Compound	Space group	Case	Method	Bulk modulus B0 [GPa]	experiment
hexagonal diamond silicon	-	uniaxial strain ε = +0.5% along [11-20]	PBEsol	93	Si (phase not stated): bulk modulus = 97.8 GPa (isothermal, zero pressure)
IrCu	P4/mmm	-	PBE	227	-
ordered Mg₀.₅Zn₀.₅O	R-3m, rhombohedral	-	PBEsol	173	-
full-Heusler LiRhGa₂	-	-	PBEsol	123	-
HfTaC₂	P4/mmm, tetragonal	-	PBEsol	300	-
NbVSi	P3m1, trigonal	-	PET-OMAD-S (machine-learned potential)	153	-
B2 MgAg	-	-	PBEsol	74	bulk modulus = 67.6 GPa (beta', single crystal, 150 K, from single-crystal elastic constants)
BeNi	Pm-3m	-	PBEsol	197	-
ordered Sc₀.₅Al₀.₅N	P4/mmm, tetragonal	uniaxial strain ε = +1.2% along [110]	PBEsol	221	-
alpha-cesium chloride	Pm-3m, cubic	under 6 GPa pressure	PBEsol	47	CsCl (CsCl type, Pm-3m) at ambient pressure: bulk modulus = 18.2 GPa
ordered Na₀.₇₅Li₀.₂₅	Fm-3m, cubic	-	PET-OMAD-S (machine-learned potential)	9	-
WRu₂Al	Fm-3m, cubic	-	PBEsol	280	-
antiperovskite Ca₃GeN	-	-	PET-OMat-S (machine-learned potential)	53	-
zinc blende copper(I) bromide	-	under 0.5 GPa pressure	PBEsol	58	CuBr (zincblende, F-43m) at ambient pressure: bulk modulus = 39 GPa
B₂NP	Amm2, orthorhombic	uniaxial strain ε = -1.5% along [100]	PBE+D3(BJ)	170	-
cubic lithium bismuthide	Fm-3m, cubic	-	PET-OMAD-S (machine-learned potential)	28	-
2H-tin disulfide	P-3m1, trigonal	(0001) plane strained biaxially by +0.75%	PBE+D3(BJ)	35	unstrained SnS2 (P-3m1): bulk modulus = 27.9 GPa
aluminum nitride (AlN)	-	(0001) plane strained biaxially by +1%	PBEsol	189	unstrained AlN (wurtzite, P63mc): bulk modulus = 207.9 GPa
Ti₂NbCN₂	P3m1, trigonal	-	PET-OMat-S (machine-learned potential)	265	-
Y₃PbC	Pm-3m, cubic	-	PET-OMAD-S (machine-learned potential)	79	-
NbZrN2	P4/nmm	-	SevenNet-0 (machine-learned potential)	268	-
cubic potassium antimonide	-	-	PBEsol	15	-
indium phosphide (InP)	-	-	PBEsol	67	bulk modulus = 71 GPa (from measured elastic constants)
SrLiP	P6₃/mmc, hexagonal	-	PBEsol	48	-